Computed values

HSE06 hybrid DFT gives manganese tetrafluoride in Cmce, #64 a narrowing of the HSE06 gap on aligning the spins of 0.70 eV and a HSE06 gap with parallel spins of 2.22 eV.
DFT (PBE) gives Bi3O3ClF2 in Pmn21 a net magnetic moment of 0.00 μB per atom.
r2SCAN meta-GGA gives CsLiCd3O4 in Cm, #8 a formation energy of -1.34 eV per atom.
DFT (PBE) predicts that D019 MoRh3 in P63/mmc has a density of 11.76 g/cm³, an energy above competing phases of -157 meV/atom, a cohesive energy of 6.13 eV/atom and a states at Fermi level of 0.89 per eV per atom.
HSE06 hybrid DFT gives MnSbSe2I in C2/m a narrowing of the HSE06 gap on aligning the spins of 0.30 eV and a HSE06 gap with parallel spins of 1.54 eV.
r2SCAN meta-GGA predicts that sodium tetrafluoroaluminate in Cmcm, #63 has a density of 2.95 g/cm³, an energy above competing phases of 2 meV/atom and a cohesive energy of 4.98 eV/atom.
r2SCAN+U+rVV10 predicts that KMnCl3 in I4/mcm has a largest atomic moment of 4.46 μB, a magnetisation of 0.00 T and a lead of parallel spins over the best other order of -38 meV per magnetic atom. When KMnCl3 (β, Pnma) is measured, the ordered moment is 3.78 μB (for Mn, spiral magnetic structure).
r2SCAN meta-GGA predicts that UGeP in P4/nmm, #129 has a density of 9.33 g/cm³, an energy above competing phases of 141 meV/atom, a cohesive energy of 5.00 eV/atom and a states at Fermi level of 0.84 per eV per atom.
HSEsol gives Mg2Si in Fm-3m a formation energy of -0.19 eV per atom. In experiments on it, the formation enthalpy is -63.59 kJ/mol (cubic).
r2SCAN+rVV10 gives NbSiS in P4/nmm, #129 a volume of 16.8 Å³ per atom.
r2SCAN meta-GGA predicts that LiEu2ZnIn2 in P-6m2 has a largest atomic moment of 6.90 μB, a magnetisation of 0.00 T, a size of the spin polarisation at Fermi level of 0.0 % and a lead of parallel spins over the best other order of -10 meV per magnetic atom.
r2SCAN meta-GGA predicts that Na3AgS2 in Ibam, #72 has a net magnetic moment of 0.00 μB per atom.
a learned potential, which relaxed it where DFT didn't gives SmAg2Sn2 in P4/nmm, #129 a volume, as a learned potential alone relaxes it of 23.27 Å³ per atom, a formation energy, as a learned potential alone relaxes it of -0.389 eV per atom and an energy above rivals, as a learned potential alone relaxes it of 70 meV per atom.
HSE06 hybrid DFT predicts that SrTi(BO3)2 in P-31c, #163 has a computed least direct gap of 4.88 eV.
r2SCAN meta-GGA gives Nb3Ni12Rh8B6 in Fm-3m a density of 9.61 g/cm³, an energy above competing phases of -5 meV/atom, a cohesive energy of 5.79 eV/atom and a states at Fermi level of 0.54 per eV per atom.
r2SCAN+U gives CuFeF4 in C2/m a formation energy of -2.20 eV per atom.
DFT (PBE) gives zircon thorium germanate a net magnetic moment of 0.00 μB per atom.
r2SCAN+D4 gives La2TeI4 in C2/c (no spin) a density of 5.68 g/cm³.
r2SCAN meta-GGA gives La3Al2Ge2 in Immm a volume of 26.2 Å³ per atom.
r2SCAN+rVV10 predicts that kalicinite (potassium bicarbonate) has a volume of 12.1 Å³ per atom. Experimentally, KHCO3 (P21/c) has a volume of 12.78 Å³/atom (diffraction).
HSEsol gives Na3Cu3P2 in R-3m, #166 a net magnetic moment of 0.00 μB per atom.
PBEsol, at 300 K with vibrations gives Li3CuO2 in Ibam, #72 a volume at 300 K with vibrations by PBEsol of 9.37 Å³ per atom.
HSE06 hybrid DFT predicts that NaPS2 in Cm, #8 has a net magnetic moment of 0.00 μB per atom.
r2SCAN+U predicts that MnHPO4 in Cc has a net magnetic moment of 0.00 μB per atom.
r2SCAN meta-GGA gives CsVCl6 in F-43m, #216 a volume of 33.0 Å³ per atom.
r2SCAN meta-GGA predicts that TlDyF4 in P4/mmm, #123 has a density of 7.56 g/cm³ and an energy above competing phases of 47 meV/atom.
r2SCAN meta-GGA gives Ag3F8 in Cmce, #64 a formation energy of -1.18 eV per atom.
HSE06 hybrid DFT predicts that Cs2HgTe in Fm-3m, #225 has a computed band gap of 2.44 eV.
HSE06 hybrid DFT predicts that TlCoCl3 in Pnma has a volume of 24.0 Å³ per atom.
r2SCAN meta-GGA predicts that Os2SbAsTe2 in P2_1, #4 has a formation energy of -0.17 eV per atom.
PBEsol+U+V gives Mg5CoO6 in C2/m, #12 (element: Co) a mean U by linear response of 6.80 eV, a mean V to the ligands by linear response of 0.73 eV and a d share of the valence-band top by PBEsol+U+V of 15 %.
r2SCAN meta-GGA predicts that Pa2UBi in P4/mmm, #123 has a volume of 25.0 Å³ per atom.